Calculated properties

| formula | symmetry | case | expt. | functional | result |
|---|---|---|---|---|---|
| Na3SbO4 | P-43n | +1% biaxial strain in the (111) plane | unstrained Na3SbO4 (P2/c): volume = 12.21 Å³/atom (diffraction) | PW91 | average volume per atom 16.0 Å³/atom |
| Sr2HfTiO6 | P4/mmm, no. 123 | 15 GPa | - | GGA-PBE | lattice parameter a 3.960 Å; unit cell dimension c 7.852 Å; mass density 6.711 g/cm³; mean nearest-neighbour distance 2.100 Å; minimum distance from Hf to its nearest neighbors 1.980 Å; largest Hf–ligand distance in the first coordination shell 2.042 Å |
| ScCu2InO4 | P-3m1, no. 164 | - | - | r2SCAN+D3(BJ) | conduction-band effective mass 0.52 m_0 |
| CaGa2Se4 | I-4, no. 82 | - | - | r²SCAN | calculated lowest direct band-gap energy E_dir 2.789 eV |
| cotunnite (PbCl2) | - | +2.25% equibiaxial strain in (010), other strain components zero | - | r²SCAN | hole conductivity effective mass (directional harmonic mean) 8.421 m_0 |
| SrCaTi2O6 | I-42m | -3% biaxial strain in the (001) plane | - | optB88-vdW | calculated band gap E_g 2.30 eV |
| Al2AsSb | P-4m2, no. 115 | at the lattice parameters of Ga2AsSb | - | PBEsol+D3(BJ)+SOC | bulk modulus B_0 71 GPa |
| SnGe3HfSiN8 | Pm | - | - | PBE0@PBE | calculated band gap E_g 3.41 eV |
| TaSF2 | P4/mmm | - | - | r²SCAN | N(E) within ~0.2 eV of E_F 0.454 states/eV per atom; mean magnitude of the group velocity on the Fermi surface 5.123 10⁵ m/s |
| Hf3Zr3C4 | P3m1, no. 156 | - | - | MACE-MPA-0 (machine-learned potential) | heat of formation -0.73 eV/atom |
| K2NiF4-type Ba2SnO4 | - | - | volume = 16.17 Å³/atom (diffraction) | LDA | average volume per atom 16.0 Å³/atom |
| cubic LaH3 | - | -1% uniaxial strain parallel to [110] | - | MACE-MPA-0 (machine-learned potential) | average volume per atom 10.7 Å³/atom |